LiNbO3-type TaLiO3 by LDA (remark: without LO-TO splitting) => highest Γ-point phonon frequency 925 cm^-1
Ni, under biaxial strain of +1.5% in the (001) plane, other dimensions fixed by PBEsol => electronic density of states near the Fermi level (within about 0.2 eV) 1.761 states/eV per atom, average band velocity magnitude at EF 2.749 10⁵ m/s, spin polarisation in the vicinity of the Fermi level -79.69 %, maximum local spin moment 0.722 μB; vs experiment: unstrained Ni (fcc, Fm-3m): ordered moment 0.6 μB (for Ni, 0 K, neutron diffraction)
L12 Fe3Ge by PW91 => magnetic moment 1.55 μB/atom; vs experiment: saturation moment per atom 1.65 μB (cubic L1_2 (ε1), 0 K)
WC-type MoN (space group P-6m2, hexagonal) by PBE => heat of formation -0.32 eV atom⁻¹; vs experiment: MoN (phase not stated): formation enthalpy -70 kJ/mol
FeS, 2D sheet, +1.5% in-plane uniaxial strain perpendicular to the shortest lattice vector, other dimensions fixed by r2SCAN => electronic density of states near the Fermi level (within about 0.2 eV) 0.432 states/eV per atom
SnGe2SeTe2 (space group P3m1), +1.5% biaxial strain in the (0001) plane by HSE06@PBE => computed lowest direct band-gap energy E_dir 0.485 eV
KFe2Se2 (space group I4/mmm), at 1.5 GPa by PBE (remark: doubtful) => electronic density of states near the Fermi level (within about 0.2 eV) 0.507 states/eV per atom
BiGaTlI (space group P63mc, hexagonal) by PBEsol => computed bandgap 0.00 eV
Zn2SeTe (space group R3m) by PBEsol (remark: without LO-TO splitting) => highest Γ-point phonon frequency 214 cm^-1
Ru (space group Fm-3m, cubic) by rev-vdW-DF2 => B0 326 GPa; vs experiment: Ru (P63/mmc): bulk modulus 314 GPa (single crystal, 295 K)
CsH2SbO4 (space group P21) by MACE-MPA-0 (machine-learned potential) => atomic volume 18.7 Å^3/atom
SiO2 (space group P6222) by HSE06@PBE => computed lowest direct band-gap energy E_dir 7.724 eV; vs experiment: SiO2 (P42/mnm): optical gap 8.75 eV (single crystal, 290 K, optical absorption threshold)
VNaGe2O6 (space group C2/c, monoclinic) by r2SCAN => magnetic moment 0.20 μB/atom
ordered Si0.5Ge0.5 (space group P-6m2, hexagonal), under uniaxial strain of -0.8% in the [11-20] direction by GFN1-xTB (tight binding) => lowest zone-centre optic mode frequency (negative when imaginary) 47.01 cm^-1
TiAlN2 (space group P-4m2), on the lattice of GaAlN2 by LDA => electronic density of states near the Fermi level (within about 0.2 eV) 0.540 states/eV per atom, average band velocity magnitude at EF 3.187 10⁵ m/s
InBi (space group P4/nmm) by r2SCAN+D3(BJ) => electronic density of states near the Fermi level (within about 0.2 eV) 0.257 states/eV per atom, average band velocity magnitude at EF 6.898 10⁵ m/s
YKS2 (space group R-3m, rhombohedral) by MACE-MPA-0+D3(BJ) (machine-learned potential) => polycrystalline shear modulus in the Voigt-Reuss-Hill approximation 30.13 GPa, VRH-averaged elastic modulus E 74.26 GPa, C11 94.23 GPa, C12 23.71 GPa, C13 26.77 GPa, C33 74.84 GPa
Cs2FBr (space group P4/mmm, tetragonal) by SCAN => computed lowest direct band-gap energy E_dir 5.028 eV
SnSi2O6 (space group C222, orthorhombic), at the lattice parameters of GeSi2O6 by PET-MAD-S 1.6+D3(BJ) (machine-learned potential) (remark: without LO-TO splitting) => highest Γ-point phonon frequency 1299 cm^-1
CuSi2 (space group I4/mcm, tetragonal) by PBEsol => atomic volume 13.5 Å^3/atom
Ni3Co4Mn (space group P-4m2, tetragonal), under uniaxial strain of -1% in the [001] direction by PBEsol => magnetic moment 1.40 μB/atom
B2NP (space group P-6m2, hexagonal) by rev-vdW-DF2 (remark: without LO-TO splitting) => highest Γ-point phonon frequency 1337 cm^-1
MoHfNa2O6 (space group R3, rhombohedral), under uniaxial strain of +1.5% in the [1-100] direction by PBE0@PBE => computed lowest direct band-gap energy E_dir 4.035 eV
paraelectric CsH2PO4, under uniaxial strain of -4.5% in the [001] direction, other dimensions fixed by r2SCAN (remark: without LO-TO splitting) => highest Γ-point phonon frequency 2915 cm^-1; vs experiment: unstrained CsH2PO4 (P21): highest zone-centre phonon 2680 cm⁻¹ (80 K, Raman)
WC-type VN (space group P-6m2) by PBE => lattice constant a 2.740 Å, c 2.646 Å, ρ_calc 6.272 g/cm³, average nearest-neighbor distance 2.062 Å, smallest separation between any vanadium atom and another atom 2.062 Å; vs experiment: VN (B1 rock-salt, Fm-3m): density 6.04 g/cm³ (directly measured, not X-ray)
rock-salt AgCl, under biaxial strain of +3% in the (110) plane, other dimensions fixed by PBE+D3(BJ) => strain-induced change in total energy 11.37 meV per atom, mean in-plane stress σ∥ (positive = tensile) 2.654 GPa
thortveitite-type V2Cd2O7 by rSCAN => computed bandgap 2.87 eV
NiRbCsF6 (space group F-43m, cubic) by PBEsol (remark: without LO-TO splitting) => highest Γ-point phonon frequency 630 cm^-1
InAuBaAs2 (space group P3m1, trigonal), under uniaxial strain of -1.5% in the [0001] direction by PBEsol => lowest zone-centre optic mode frequency (negative when imaginary) 38.56 cm^-1
ordered GaSe0.5S0.5 (space group P-6m2, hexagonal) by PET-OMat-S+D3(BJ) (machine-learned potential) => B0 34 GPa
TaBiBa2O6 (space group Pmm2, orthorhombic), at the lattice parameters of Pb2BiTaO6 by r2SCAN (remark: doubtful) => hole effective mass (harmonic mean over directions) 1.117 m_0
cubic CdF2 by GW (G0W0@PBE) => computed lowest direct band-gap energy E_dir 6.406 eV; vs experiment: smallest direct gap 8.7 eV